Calculated properties

We ran HSE12s on Zr2WAu [Fm-3m] and found that its atomic volume is 19.0 Å^3/atom.
When VTl$_{2}$F$_{4}$ [I4/mmm] (+1.6% biaxial strain parallel to (001)) is calculated with HISS, the atomic volume is 17.8 Å^3/atom.
When Cu$_{4}$SnPbSe$_{6}$ [Cm] is calculated with LDA, the atomic volume is 22.7 Å^3/atom.
When CdZn$_{2}$OTe$_{2}$ [Imm2] is calculated with r2SCAN, the atomic volume is 23.4 Å^3/atom.
When AgCuBi [F$\bar{4}$3m] is calculated with HISS, the atomic volume is 21.1 Å^3/atom.
We ran OFR2 on MgScCu$_{4}$ [F$\bar{4}$3m] (+1% uniaxial strain parallel to [111]) and found that its atomic volume is 14.2 Å^3/atom.
We ran r²SCAN+rVV10 on Ta$_{2}$VMnCo$_{2}$ [C2/m] (remark: doubtful) and found that its atomic volume is 13.3 Å^3/atom.
When InSb-IV [Cmcm] is calculated with MACE-MPA-0 (machine-learned potential) (remark: doubtful: it relaxed to a cell whose proportions differ from the given one's by over 8%), the atomic volume is 29.4 Å^3/atom. When InSb (F-43m) is measured, the volume is 33.85 Å³/atom (diffraction).
When LaIrIn5 [P4/mmm] is calculated with LDA, the atomic volume is 22.7 Å^3/atom.
When BaLaZr2O6 [P4/mmm] is calculated with optPBE-vdW, the atomic volume is 14.9 Å^3/atom.
We ran LDA on Hf2Ir2BiSb [P-4m2] and found that its atomic volume is 20.7 Å^3/atom.
When RhPt$_{5}$ [C2/m] (+3.6% uniaxial strain parallel to [100]) is calculated with PBEsol, the atomic volume is 14.9 Å^3/atom.
We ran r²SCAN+D3(BJ) on NbTeS$_{4}$ [C2/m] and found that its atomic volume is 22.3 Å^3/atom.
When RhPb$_{2}$ [I4/mcm] is calculated with HSE06, the atomic volume is 21.8 Å^3/atom. Measurements on it find a volume of 21.64 Å³/atom (diffraction).
We ran PET-OMAD-S (machine-learned potential) on HfSnO$_{4}$ [P2$_{1}$/m] and found that its atomic volume is 11.4 Å^3/atom.
We ran HSE06 on TiWC [I4$_{1}$md] and found that its atomic volume is 12.3 Å^3/atom.
When BiSeBr [P2$_{1}$/m] is calculated with r²SCAN+D3(BJ), the atomic volume is 32.4 Å^3/atom.
We ran PBEsol on RuPSe [P21/c] and found that its atomic volume is 16.0 Å^3/atom.
We ran optPBE-vdW on Na2YScSe2S2 [P2/m] and found that its atomic volume is 23.2 Å^3/atom.
When Sc8Zr2ZnIn [I4/mmm] is calculated with r2SCAN, the atomic volume is 23.2 Å^3/atom.
When MnNi$_{5}$ [Cmmm] is calculated with PBEsol, the atomic volume is 10.7 Å^3/atom.
When Ta5Pd2 [I4/mmm] (+2.4% biaxial strain in the (001) plane) is calculated with MACE-MPA-0 (machine-learned potential), the atomic volume is 17.6 Å^3/atom.
When Ti$_{6}$PtSn$_{2}$ [P$\bar{6}$2m] is calculated with r2SCAN, the atomic volume is 18.1 Å^3/atom.
We ran r²SCAN+rVV10 on TaWSe3Te [P3m1] (+3% biaxial strain in the (0001) plane) and found that its atomic volume is 23.8 Å^3/atom.
We ran PBEsol on CaSnS$_{2}$ [P4/nmm] and found that its atomic volume is 23.2 Å^3/atom.
We ran r2SCAN on RbBiIn$_{2}$I$_{6}$ [R3] and found that its atomic volume is 49.0 Å^3/atom.
We ran PBEsol on Hf6CuAg5 [Cmm2] and found that its atomic volume is 18.4 Å^3/atom.
When Ba$_{2}$Cu$_{2}$Cd$_{2}$S$_{5}$ [C2/m] (-2% uniaxial strain parallel to [001]) is calculated with PBEsol, the atomic volume is 21.8 Å^3/atom.
When Sn$_{2}$Si$_{3}$ [C2/m] is calculated with PBEsol, the atomic volume is 25.1 Å^3/atom.
We ran MACE-MPA-0 (machine-learned potential) on MgHg$_{4}$S$_{3}$Te$_{2}$ [R3m] and found that its atomic volume is 30.6 Å^3/atom.
We ran r2SCAN on Nb3V2Ge [Cmmm] and found that its atomic volume is 15.9 Å^3/atom.
We ran HSEsol on CaInVF$_{6}$ [P312] (-0.75% uniaxial strain parallel to [0001]) and found that its atomic volume is 17.5 Å^3/atom.